First-principles data

NiAg$_2$Mn$_2$O$_6$ (R3) (at 6 GPa) was studied in PBEsol (remark: doubtful), where its harmonic average of the effective mass of holes over crystal directions equals 3.321 m0. ScGaAlN$_3$ (P3m1) was studied in MACE-MPA-0+D3(BJ) (machine-learned potential), where its lowest ω$_{opt}$(Γ) (< 0 if imaginary) equals 123.7 1/cm. Within HSE06, CaZrSeO$_6$ (P312) is found to have a calculated smallest direct gap of 4.097 eV. As measured, Ag3PO4 (P-43n) has a volume of 13.68 Å³/atom (diffraction). Ag$_3$PO$_4$ (P$\bar{4}$3m) was studied in MACE-MPA-0 (machine-learned potential), where its volume equals 15.0 Å³/atom. Within r2SCAN, Y$_2$NiPdGa (Imm2) (on the lattice of Y2NiPdSi) is found to have a mean nearest-neighbor separation of 2.642 Å and an average nearest-neighbor distance at the 4-coordinate Ga site of 2.505 Å. Within MS-B86bl, Nb5Mn (P4/mmm) (+1% uniaxial strain along [100]) is found to have a near-Fermi-level density of states (DOS, window half-width ≈ 0.2 eV) of 0.955 states/eV per atom. Within PBEsol, Sc$_5$GaTe$_4$ (I4/m) (at 2 GPa) is found to have a near-Fermi-level density of states (DOS, window half-width ≈ 0.2 eV) of 0.478 states/eV per atom. Within r2SCAN, LiVO$_3$ (R$\bar{3}$) is found to have a median ħω of optical transitions of 5.712 eV. La$_2$NiSb (Pnma) was studied in LDA (remark: doubtful: it includes the strain energy of another functional's geometry), where its formation energy equals -0.78 eV per atom. Within r2SCAN, TiSn$_3$S$_4$Te$_4$ (C2) is found to have a near-Fermi-level density of states (DOS, window half-width ≈ 0.4 eV) of 0.344 states/eV per atom. Within HSE06, pyrochlore La$_2$Zr$_2$O$_7$ (+2.4% biaxial strain in the (111) plane) is found to have an electron effective mass of 0.83 m0. In the lab, unstrained GaS (3-layer polytype, R-3m) shows a = 3.605, c = 23.45 Å (powder X-ray diffraction). In the lab, unstrained GaS (P63/mmc) shows a density of 3.864 g/cm³. Within HSE06+D3, GaS (R$\bar{3}$m) (+2.4% uniaxial strain along [11-20]) is found to have a lattice constant c of 23.43 Å, a density of 3.817 g/cm^3, a mean nearest-neighbor separation of 2.323 Å, a minimum distance from S to its nearest neighbors of 2.323 Å, a largest S–ligand distance in the first coordination shell of 2.345 Å and an average lateral strain of -1.078 %. Within PBEsol, MnGeS$_3$ (Cmcm) is found to have a formation energy of -0.26 eV per atom. Within PET-OMAD-S (machine-learned potential), Nb$_4$GeC$_3$ (P6$_3$/mmc) is found to have a volume of 12.5 Å³/atom. TiNi$_6$Ge (P4/mmm) was studied in PBEsol, where its elastic constant C$_{33}$ equals 304.6 GPa, its elastic constant C$_{44}$ equals 134.9 GPa, its Poisson's ratio (Hill) equals 0.296, its polycrystalline P-wave velocity equals 6.334 km s⁻¹, its v$_t$ (polycrystal) equals 3.410 km s⁻¹ and its elastic Debye temperature θ$_D$ equals 508.1 K. Experimentally, unstrained Si (Fd-3m) has a volume of 20.02 Å³/atom (diffraction). open-framework Si (Si24) (Cmcm) (-0.8% uniaxial strain along [001]) was studied in MS0, where its volume equals 21.5 Å³/atom. Nb4Fe5Ge (P4/mmm) was studied in MACE-MPA-0 (machine-learned potential) (remark: without LO-TO splitting), where its maximum zone-center phonon frequency (no LO-TO splitting) equals 238 1/cm. Within PET-OMat-S (machine-learned potential), ZrFeZn$_5$ (P4/mmm) is found to have a Hill-averaged shear modulus G$_H$ of 35.59 GPa, a Young's modulus E in the Hill approximation of 94.13 GPa, an elastic constant C$_{11}$ of 145.6 GPa, an elastic constant C$_{12}$ of 35.94 GPa, an elastic constant C$_{13}$ of 79.72 GPa and an elastic constant C$_{33}$ of 115.6 GPa. MgNi$_4$Sb$_2$ (R$\bar{3}$m) was studied in PBEsol+DMFT, where its maximum PM-phase persistent d-shell moment equals 0.098 μB, its largest equal-time local magnetic moment of any d shell equals 0.987 μB and its mass enhancement factor equals 1.516. Within HSE06, CoRu2Pd3 (R32) is found to have a calculated E$_g$ of 0.00 eV. NpPt (Cmcm) (+2% biaxial strain in the (001) plane) was studied in PBEsol (remark: without LO-TO splitting), where its maximum zone-center phonon frequency (no LO-TO splitting) equals 127 1/cm. Within SevenNet-l3i5 (machine-learned potential), In5Ga3As8 (Pmm2) (Pmm2 order with 38% unlike pairs) is found to have a formation energy of -0.27 eV per atom. TiMo2TaSi4 (Pmm2) (+2.4% biaxial strain in the (100) plane) was studied in HSE06, where its near-Fermi-level density of states (DOS, window half-width ≈ 0.2 eV) equals 0.288 states/eV per atom. Tl$_2$CrF$_6$ (P$\bar{3}$m1) was studied in PBEsol (remark: without LO-TO splitting), where its maximum zone-center phonon frequency (no LO-TO splitting) equals 568 1/cm.